DFT results

When KNp2Te6 (space group Immm) (+1% isotropic strain within the (001) plane) is calculated with DFT-PBEsol (remark: doubtful: the k-mesh, or the interpolation on it, may be too coarse), the net moment is 0.7 μB/atom.

When NpSi (space group P2_1/m) is calculated with PBEsol+SOC, the net moment is 0.0 μB/atom.

When Mn2IrCo2PtAl2 (space group P-4m2) is calculated with AM05, the net moment is 1.1 μB/atom.

When LaCmBr3Cl3 (space group P-6) (+3% [11-20] uniaxial strain, lateral dimensions fixed) is calculated with MVS, the net moment is 0.9 μB/atom.

When VTe (space group Cmcm) is calculated with HSE12s, the net moment is 0.0 μB/atom.

When Cr2NiAu (space group P4/mmm) is calculated with DFT (LDA), the net moment is 0.0 μB/atom.

We ran DFT-PBEsol on Ta2MnPt9 (space group P4/mmm) and found that its net moment is 0.4 μB/atom.

We ran DFT (r2SCAN) on Sr2Cr3As2O2 (space group I4/mmm) (↑↓↑↓ spin stacking of (100) planes) and found that its net moment is 0.0 μB/atom.

We ran hybrid DFT (HSE06) on Ca2AlCrF10 (space group P-1) and found that its net moment is 0.2 μB/atom.

When MnPd3Ni4 (space group I4/mmm) is calculated with PBEsol+SOC, the net moment is 0.8 μB/atom.

We ran DFT (r2SCAN) on Mo2IrCo5 (space group Amm2) (+0.75% shear strain between [010] and [100]) and found that its net moment is 0.5 μB/atom.

We ran DFT (r2SCAN) on GdRu2GeC (space group Cmcm) and found that its net moment is 1.4 μB/atom.

When FeCo2Sn (space group P4/mmm) (+1.6% biaxial strain in (001), no Poisson relaxation) is calculated with PBEsol+SOC, the net moment is 1.3 μB/atom. As measured, FeCo2Sn (Fm-3m) has a saturation moment per atom of 1.295 μB (film, 5 K, magnetometry).

When MnO4 (space group P2/m) (FM state) is calculated with rev-vdW-DF2+SOC, the net moment is 0.2 μB/atom.

We ran DFT-PBEsol on Fe2PtNi9 (space group P4/mmm) and found that its net moment is 0.9 μB/atom.

We ran DFT (r2SCAN) on Ir2Co8Ni (space group C2/m) and found that its net moment is 1.6 μB/atom.

When Zr2IrCo (space group R-3m) (+0.75% shear strain between [110] and [001]) is calculated with DFT (r2SCAN), the net moment is 0.0 μB/atom.

We ran DFT (LDA) on CrPTe3 (space group C2/m) (+1% isotropic strain within the (001) plane) and found that its net moment is 0.5 μB/atom.

We ran rVV10 on K2NiF4-type La2NiO4 and found that its net moment is 0.2 μB/atom.

When V2CrGaO6 (space group R3) is calculated with DFT (r2SCAN), the net moment is 0.1 μB/atom.

We ran DFT (r2SCAN) on PaAsSe (space group P4/nmm) (remark: doubtful) and found that its net moment is 0.4 μB/atom.

When Mn8Cr (space group I4/mmm) (on the lattice of V8Cr) is calculated with DFT-PBEsol (remark: doubtful), the net moment is 0.2 μB/atom.

When Mn2FePd6 (space group Fmmm) (+1.5% shear strain between [100] and [010]) is calculated with WC (remark: not the ground state), the net moment is 1.4 μB/atom.

We ran DFT (LDA) on CrNi3Te4 (space group R3m) (120° spin spiral) and found that its net moment is 0.0 μB/atom.

We ran DFT-PBEsol on Fe2Mo (space group P6_3/mmc) (remark: doubtful) and found that its net moment is 0.4 μB/atom.

When C14H10Cl4FeO2S7 (space group P-1) is calculated with r2SCAN+rVV10, the net moment is 0.1 μB/atom.

When Sr3Ni2O5 (space group Immm) is calculated with DFT-PBEsol, the net moment is 0.1 μB/atom.

When Hf3VS4Se4 (space group P-3m1) is calculated with DFT (r2SCAN), the net moment is 0.1 μB/atom.

We ran DFT-PBEsol on corundum-type V2O3 (+1% biaxial strain in (11-20), no Poisson relaxation) and found that its net moment is 0.4 μB/atom.

When Ag2MnSnS4 (space group I-4) is calculated with hybrid DFT (HSE06), the net moment is 0.0 μB/atom.

We ran hybrid DFT (HSE06) on MnCr2O8 (space group P-3) (parallel spins) and found that its net moment is 0.3 μB/atom.

We ran DFT (r2SCAN) on NbMoF6 (space group Fm-3m) and found that its net moment is 0.1 μB/atom.